Simulation summary

compound  symmetry  system  functional  remark  mean atomic volume [Å3/atom]  measured
tetragonal Cr3WCu4Al4  I4mm, tetragonal  -  DFT-HSE06  -  13  -
orthorhombic AlGaN2  Pmn21, orthorhombic  -  DFT-r2SCAN  -  11  -
TaMo3  P4/mmm  -  EAM (force field)  -  16  -
cubic YZn3  Pm-3m, cubic  -  PET-OMAD-S (machine-learned potential)  -  19  YZn3 (Pnma): volume = 18.62 Å³/atom (diffraction)
cubic Zn3CdSe4  P-43m, cubic  -  PET-OMAD-S+D3(BJ) (machine-learned potential)  -  23  -
trigonal Li2Nb2Se3S  P3m1, trigonal  uniaxially strained by -1.5% along [11-20]  DFT-PBEsol  -  17  -
tetragonal NaLaVO4  P4/nmm, tetragonal  uniaxially strained by -2.25% along [001]  DFT-r2SCAN  not the ground state  13  -
VMoN  P4/nmm  -  DFT-PBEsol  -  11  -
SrPb2F6  Immm  -  r2SCAN+rVV10  -  17  -
orthorhombic Rh4AgLi  Pmmm, orthorhombic  -  DFT-r2SCAN  -  14  -
inverse perovskite Sc3AlN  -  -  DFT (LDA)  -  16  -
triclinic Cu2InGaTe2Se2  P1, triclinic  -  DFT-r2SCAN  -  26  -
rhombohedral BaIr2Co  R3m, rhombohedral  -  DFT-HSE06  -  23  -
monoclinic HgIn2TeSe3  Cm, monoclinic  -  DFT-HSE06  -  31  -
pseudocubic Si3P4  P-43m, cubic  -0.75% equibiaxial strain in (110)  DFT-PBEsol  -  18  -
tetragonal In3B2As5  I-4m2, tetragonal  -  r2SCAN+rVV10  -  22  -
hexagonal AuCuGa2O4  P-6m2, hexagonal  at a pressure of 4 GPa  AM05  -  11  -
tetragonal MgAlIn2  I-4m2, tetragonal  -  DFT-r2SCAN  -  22  -
tetragonal In2PbF4  I4/mmm, tetragonal  -  r2SCAN+rVV10  -  18  -
monoclinic Ag2Al2Se3Te  C2, monoclinic  -3% equibiaxial strain in (001)  DFT-r2SCAN  -  25  -
LaZrSbO6  P312  -  DFT-r2SCAN  -  15  -
monoclinic Ba2SrMg2Sb4  C2/m, monoclinic  -  r2SCAN+rVV10  -  34  -
orthorhombic VPd2  Immm, orthorhombic  uniaxially strained by -2.4% along [001]  rev-vdW-DF2  -  14  unstrained VPd2 (Immm): volume = 14.18 Å³/atom (diffraction)
rhombohedral HgZn3S3Te  R3m, rhombohedral  uniaxially strained by +0.8% along [1-100]  PET-MAD-S 1.6+D3(BJ) (machine-learned potential)  -  23  -